DFT results

rhombohedral calcium titanate (R-3, rhombohedral) by HSE06 → volume 12.1 Å³/atom [experiment: CaTiO3 (Pnma): volume = 11.18 Å³/atom (diffraction)]
orthorhombic Ge2 Ho1 Ni1 (Cmcm, orthorhombic) by r2SCAN → formation energy -0.74 eV/atom
rhombohedral tricalcium aluminate (R-3, rhombohedral), (01-12) surface plane, atoms: as cut by HSE06, as a correction to r²SCAN → ionisation energy by HSE06 5.47 eV, electron affinity by HSE06 0.55 eV
rhombohedral As1 Sb3 Te6 (R3m, rhombohedral) by r2SCAN → formation energy -0.08 eV/atom
CoCd3Zn4Sn8Sb16 (I-4) by r²SCAN+rVV10 → formation energy -0.03 eV/atom
triclinic As1 Mo15 O48 Y16 (P-1, triclinic) by r²SCAN+U → volume 12.4 Å³/atom
orthorhombic Ag1 Ga1 Mg1 Te3 (C222_1, orthorhombic) by HSE06+D3 → computed least direct gap 1.94 eV, computed band gap with spin-orbit coupling 1.71 eV, density 5.38 g/cm³, energy above competing phases 34 meV/atom
Ba24Sr7PbO32 (R3m) by r2SCAN → bulk modulus 73 GPa
triclinic Bi1 Nb1 O6 Ti1 (P1, triclinic) by r²SCAN+U → formation energy -2.69 eV/atom
monoclinic boron carbide (Cm, monoclinic), element: B, hole: whole by r²SCAN, with a whole hole → first inflection of the B K edge with a whole hole 190.2 eV, first peak of the B K edge with a whole hole 190.8 eV, cross-section at the first peak of the B K edge with a whole hole 3.782 Mb, tallest peak of the B K edge with a whole hole 190.8 eV
orthorhombic Co1 Fe1 Ge4 (Cmmm, orthorhombic) by r2SCAN → shear modulus 61 GPa, Young's modulus 157 GPa
monoclinic B1 N4 Zr5 (C2/m, monoclinic), (3 1 -2) surface plane by r2SCAN → surface energy 1.59 J/m2
cubic Ca4 O19 Ta6 (I23, cubic) by r²SCAN+rVV10 → formation energy -3.23 eV/atom
cubic Hf1 Tc2 Zr1 (Fm-3m, cubic), (3 1 0) surface plane by r²SCAN+rVV10 → surface energy 2.97 J/m2
cubic chromium (Pm-3n, cubic), (1 0 0) surface plane by RPBE → adsorption energy of O by RPBE -1.83 eV, adsorption energy of C by RPBE 0.99 eV, adsorption energy of C less that of O by RPBE 2.82 eV
rhombohedral H9 Na3 Pd4 (R-3m, rhombohedral) by r2SCAN → elongation of the equilibrium shape 1.07, flatness of the equilibrium shape 1, share of the equilibrium shape on its main form of face 41 %, mean surface energy of the equilibrium shape 0.65 J/m², formation energy of a 5 nm particle -0.203 eV per atom, sphericity of the equilibrium shape 0.93
orthorhombic lithium aluminum selenide (Pna2_1, orthorhombic) by HSE06 → computed band gap 4.22 eV [experiment: band gap = 3.6 eV (powder, optical band gap)]
tetragonal Ca1 Ge2 Ru2 (I4/mmm, tetragonal), (0 0 1) surface plane by RPA, on RPBE's structures → adsorption energy of H in the RPA -0.10 eV
Sr2Au3Si (Cm) by r2SCAN → mean energy of a set of vacancies 1.05 eV
monoclinic Bi1 Na1 O2 (C2/c, monoclinic) by HSE06 → computed band gap 1.88 eV
trigonal Al1 Ga1 N2 (P3m1, trigonal) by HSE06 → formation energy -1.03 eV/atom
Rh2As (Pnma) by r2SCAN → energy of the cheapest swap of two unlike atoms 3.13 eV
AlB2-type ZrB2 (P6/mmm), interstitial Ni by r2SCAN → volume that one added Ni atom takes up 19.0 Å³, change of the cell's net moment with one Ni atom added 0.00 μB
NiRh14 (P42/mnm) by r2SCAN → largest atomic moment 1.14 μB, magnetisation 0.75 T, size of the spin polarisation at Fermi level 1 %, lead of parallel spins over the best other order 11 meV per magnetic atom